Computed values

* Al6PAs5 (P3m1): PET-OMat-S (machine-learned potential) mean atomic volume 23 Å3/atom
* strontium lead selenide SrPbSe2 (R-3m, No. 166): PET-OMAD-S (machine-learned potential) mean atomic volume 29 Å3/atom
* Ga6P5As (Pmm2, No. 25), +0.8% equibiaxial strain in (100): DFT-PBE mean atomic volume 22 Å3/atom
* TiMoGe2Si2 (C2): PET-OMAD-S (machine-learned potential) mean atomic volume 14 Å3/atom
* CdHg2Te3 (Imm2), -1.2% biaxial strain in the (001) plane: DFT (LDA) mean atomic volume 34 Å3/atom
* TlBiSeTe (R3m, No. 160), -3% equibiaxial strain in (0001): PET-MAD-S 1.6 (machine-learned potential) mean atomic volume 32 Å3/atom
* aluminum indium gallium oxide AlInGa2O6 (P-3m1, No. 164): MACE-MPA-0 (machine-learned potential) mean atomic volume 11 Å3/atom
* magnesium cadmium zinc sulfide MgCdZn3S5 (R3m, No. 160): PET-OMat-S (machine-learned potential) mean atomic volume 22 Å3/atom
* In2GaSbAs2 (Imm2): PET-OMat-S (machine-learned potential) mean atomic volume 30 Å3/atom
* Al2PAs (R3m, No. 160): r2SCAN+D3(BJ) mean atomic volume 21 Å3/atom
* ScBN2 (Cm), +1.6% biaxial strain in the (100) plane: MACE-MPA-0 (machine-learned potential) mean atomic volume 10 Å3/atom
* Ca2FeSbO6 (P2_1/m, No. 11): PBE+U mean atomic volume 12 Å3/atom
* lithium chloride LiCl (P6_3mc, No. 186), ε_[0001] = +0.8%, uniaxial: PET-OMat-S (machine-learned potential) mean atomic volume 21 Å3/atom; vs experiment: unstrained LiCl (Fm-3m): volume = 17.00 Å³/atom (diffraction)
* ScGaB2N4 (P-42m): DFT-PBEsol mean atomic volume 9 Å3/atom
* Cs3NiF5 (P4/mbm): DFT-PBE mean atomic volume 23 Å3/atom
* Ti5C2N3 (I4/mmm), -1% biaxial strain in the (110) plane: GFN1-xTB (tight binding) mean atomic volume 9 Å3/atom
* Zr2VSe3Te3 (P3m1): PBE+D3(BJ) mean atomic volume 25 Å3/atom
* magnesium cadmium telluride MgCdTe2 (P-4m2, No. 115), ε_[001] = +2.4%, uniaxial: PBE+D2 mean atomic volume 34 Å3/atom
* Hf4Se7Te (Cm, No. 8): DFT-PBEsol mean atomic volume 25 Å3/atom
* smithsonite (ZnCO3) (R-3c, No. 167): DFT-PBE mean atomic volume 10 Å3/atom; vs experiment: volume = 9.39 Å³/atom (diffraction)
* mercury zinc selenide HgZnSe2 (P3m1, No. 156), -0.8% equibiaxial strain in (10-10): Stillinger-Weber (force field) mean atomic volume 25 Å3/atom
* barium calcium oxide Ba4CaO5 (I4/mmm, No. 139), -1.6% equibiaxial strain in (100): rigid-ion Morse (force field) mean atomic volume 19 Å3/atom
* strontium zirconium titanium oxide Sr2ZrTiO6 (Fm-3m, No. 225): DFT-PBEsol mean atomic volume 13 Å3/atom
* iron antimonide Fe3Sb (Pm-3m, No. 221): PET-OMat-S (machine-learned potential) mean atomic volume 14 Å3/atom
* 2H-WSe2 (P63/mmc): DFT (LDA) mean atomic volume 19 Å3/atom; vs experiment: volume = 20.26 Å³/atom (diffraction)
* Cu2HgSiO4 (P-3m1, No. 164): SevenNet-l3i5 (machine-learned potential) mean atomic volume 13 Å3/atom
* titanium carbide TiC (P6_3mc, No. 186): DFT (r2SCAN) mean atomic volume 12 Å3/atom; vs experiment: TiC (Fm-3m): volume = 10.13 Å³/atom (diffraction)
* fcc Nb: PET-OMat-S (machine-learned potential) mean atomic volume 19 Å3/atom; vs experiment: Nb (Im-3m): volume = 18.07 Å³/atom (diffraction)
* magnesium indium aluminum oxide MgInAlO4 (R3m, No. 160), at 1.5 gigapascals: DFT-PBE mean atomic volume 11 Å3/atom
* hcp Cd: DFT (LDA) mean atomic volume 20 Å3/atom; vs experiment: volume = 21.59 Å³/atom (diffraction)
* cubic Na3SbSe4 (I-43m, No. 217): PET-OMat-S (machine-learned potential) mean atomic volume 27 Å3/atom; vs experiment: volume = 26.38 Å³/atom (diffraction)
* cubic double perovskite Sr2GaSbO6: DFT-PBE mean atomic volume 13 Å3/atom